First-principles data

Calculations on YAlIn2 intermetallic (P4/mmm, No. 123) with r²SCAN yield a D(E) averaged from about 0.4 eV below to about 0.4 eV above E_F of 0.372 states/eV per atom and a mixing energy relative to YAl3 and YIn3 in the Pm-3m structure of 45.78 meV/atom. Calculations on a neutral vacant niobium site (site 2 of 2) in ZrNb3C4 (zirconium niobium carbide) (R-3m, No. 166) (32-atom host supercell) with GGA-PBE yield a D(E) averaged from about 0.4 eV below to about 0.4 eV above E_F of 0.290 states/eV per atom. With GGA-PBEsol, we obtain for GdY5 intermetallic (Pm, No. 6) a D(E) averaged from about 0.4 eV below to about 0.4 eV above E_F of 1.725 states/eV per atom, a spin polarization near E_F of -7.69 % and a maximum local spin moment of 7.278 Bohr magnetons. Calculations on an indium-for-tin substitution in zinc-blende Sn0.5Ge0.5 (1 of 16 replaced) with GGA-PBE (remark: doubtful) yield a D(E) averaged from about 0.4 eV below to about 0.4 eV above E_F of 0.127 states/eV per atom. With GGA-PBEsol, we obtain for ThAu2Al2 intermetallic (P4/nmm, No. 129) a D(E) averaged from about 0.4 eV below to about 0.4 eV above E_F of 0.420 states/eV per atom. Calculations on Au substituting for Mg in CuMg (Pm-3m) (1 in 16) with GGA-PBEsol yield a D(E) averaged from about 0.4 eV below to about 0.4 eV above E_F of 0.288 states/eV per atom. With LDA, we obtain for a germanium-for-arsenic substitution (8-fold site) in Zn4ZrP2As2 (P4/mmm, No. 123) (Ge doping level: 12.5%) a D(E) averaged from about 0.4 eV below to about 0.4 eV above E_F of 0.189 states/eV per atom. With GGA-PBE, we obtain for Zn substituting for Ni in NiSi (Pmmn) (1 in 16) a D(E) averaged from about 0.4 eV below to about 0.4 eV above E_F of 0.330 states/eV per atom. With r²SCAN, we obtain for a scandium substitutional (11-fold site) in ω-Ti (Sc doping level: 11.1%) a D(E) averaged from about 0.4 eV below to about 0.4 eV above E_F of 1.031 states/eV per atom. Calculations on a bismuth-for-silicon substitution (site 3 of 3) in TaSiC2 (P3m1, No. 156) (1 of 9 replaced) with GGA-PBE yield a D(E) averaged from about 0.4 eV below to about 0.4 eV above E_F of 0.299 states/eV per atom. With LAK, we obtain for an antimony-for-iridium substitution in RuIrO4 (ruthenium iridium oxide) (P-421m, No. 113) (1 of 4 replaced) a D(E) averaged from about 0.4 eV below to about 0.4 eV above E_F of 0.424 states/eV per atom. Calculations on Ni3PtGe2Si2 (Pm, No. 6) with optB88-vdW yield a D(E) averaged from about 0.4 eV below to about 0.4 eV above E_F of 0.327 states/eV per atom and a mixing energy relative to Ni2GeSi and Pt2GeSi in the P21/m structure of 2.004 meV/atom. Calculations on a nitrogen-for-oxygen substitution (next to 2 Nb) in Ba2FeNbO6 (barium iron niobium oxide) (P4/mmm, No. 123) (N doping level: 8.33%) with r²SCAN yield a D(E) averaged from about 0.4 eV below to about 0.4 eV above E_F of 0.099 states/eV per atom, a spin polarization near E_F of 59.95 %, a net spin magnetization integrated over the cell of 8.982 Bohr magnetons and a maximum local spin moment of 3.802 Bohr magnetons. With GGA-PBEsol, we obtain for TiTaSi2 (titanium tantalum silicide) (P-6m2, No. 187) a D(E) averaged from about 0.4 eV below to about 0.4 eV above E_F of 0.495 states/eV per atom. Calculations on In substituting for Ta in TaMoS3Te (P3m1) (1 in 4) with r2SCAN+D3(BJ)-ATM yield a D(E) averaged from about 0.4 eV below to about 0.4 eV above E_F of 0.194 states/eV per atom. With r²SCAN, we obtain for Ti3PdSi4 (titanium palladium silicide) (Pm, No. 6) a D(E) averaged from about 0.4 eV below to about 0.4 eV above E_F of 0.582 states/eV per atom. Calculations on Bi substituting for Sn in Sn2CSi (P-4m2) (1 in 16) with LAK yield a D(E) averaged from about 0.4 eV below to about 0.4 eV above E_F of 0.105 states/eV per atom. Calculations on LiBa3N (P63/mmc) with GGA-PBEsol yield a D(E) averaged from about 0.4 eV below to about 0.4 eV above E_F of 0.831 states/eV per atom. Calculations on a vanadium-for-molybdenum substitution (site 2 of 2) in TiMoN2 (titanium molybdenum nitride) (P3m1, No. 156) (1 of 8 replaced) with r²SCAN yield a D(E) averaged from about 0.4 eV below to about 0.4 eV above E_F of 0.505 states/eV per atom. Calculations on Sn substituting for Al (4-fold site) in InAl3C3 (P-6m2) (8.33% Sn) with r²SCAN yield a D(E) averaged from about 0.4 eV below to about 0.4 eV above E_F of 0.179 states/eV per atom. With GGA-PBEsol, we obtain for NiPd3 intermetallic (Pm-3m, No. 221) a D(E) averaged from about 0.4 eV below to about 0.4 eV above E_F of 1.536 states/eV per atom, a spin polarization near E_F of -39.81 %, a Voigt–Reuss–Hill shear modulus of 69.69 GPa, a polycrystalline Young's modulus (Hill) of 187.8 GPa, a maximum phonon frequency at Γ (simulation cell) of 242.0 cm⁻¹ and a maximum local spin moment of 0.795 Bohr magnetons. With r²SCAN, we obtain for a silver-for-nickel substitution (9-fold site) in Ni2Al5 intermetallic (P63/mmc, No. 194) (1 of 8 replaced) a D(E) averaged from about 0.4 eV below to about 0.4 eV above E_F of 0.310 states/eV per atom. With GGA-PBEsol, we obtain for Ge substituting for Si (next to 2 Ir, 3 Ni and 1 Pt) in IrPtNi2Si4 (Pm) (25% Ge) a D(E) averaged from about 0.4 eV below to about 0.4 eV above E_F of 0.318 states/eV per atom. Calculations on a neutral vacant silicon site (9-fold site) in HfReSi (hafnium rhenium silicide) (P31m, No. 157) (27-atom host supercell) with optB88-vdW yield a D(E) averaged from about 0.4 eV below to about 0.4 eV above E_F of 0.451 states/eV per atom. With LDA, we obtain for a neutral S vacancy (next to 3 Ta) in MoTaS4 (P-6m2) (24-atom cell) a D(E) averaged from about 0.4 eV below to about 0.4 eV above E_F of 0.242 states/eV per atom. With r²SCAN, we obtain for a (100) slab of Li2Mg intermetallic (Cmcm, No. 63) (thickness t = 12.2 Å) a D(E) averaged from about 0.4 eV below to about 0.4 eV above E_F of 0.512 states/eV per atom. Calculations on a neutral interstitial hydrogen atom in ordered W0.5Mo0.5N (Pmm2, No. 25) (32-atom host supercell) with GGA-PBEsol yield a D(E) averaged from about 0.4 eV below to about 0.4 eV above E_F of 0.486 states/eV per atom. With GGA-PBE, we obtain for Ta6C5Si (C2/m, No. 12) a D(E) averaged from about 0.4 eV below to about 0.4 eV above E_F of 0.363 states/eV per atom. Calculations on MgAg2La intermetallic (Fm-3m, No. 225) with GGA-PBEsol yield a D(E) averaged from about 0.4 eV below to about 0.4 eV above E_F of 0.702 states/eV per atom and a maximum phonon frequency at Γ (simulation cell) of 179.9 cm⁻¹. Calculations on Mn3SnN (manganese tin nitride) (R-3m, No. 166) with r²SCAN yield a D(E) averaged from about 0.4 eV below to about 0.4 eV above E_F of 0.424 states/eV per atom and a maximum local spin moment of 3.166 Bohr magnetons. As measured, Mn3SnN (Pm-3m) has an ordered moment of 2.5 μB (powder, for Mn, 250 K, neutron diffraction). With optB88-vdW, we obtain for a nitrogen-for-boron substitution in Mo3B (molybdenum boride) (Cmcm, No. 63) (1 of 6 replaced) a D(E) averaged from about 0.4 eV below to about 0.4 eV above E_F of 0.680 states/eV per atom. Calculations on neutral nickel on the aluminum site (next to 8 Al and 4 Ni) in NiAl5 intermetallic (P2/m, No. 10) (36-atom host supercell) with WC yield a D(E) averaged from about 0.4 eV below to about 0.4 eV above E_F of 0.368 states/eV per atom.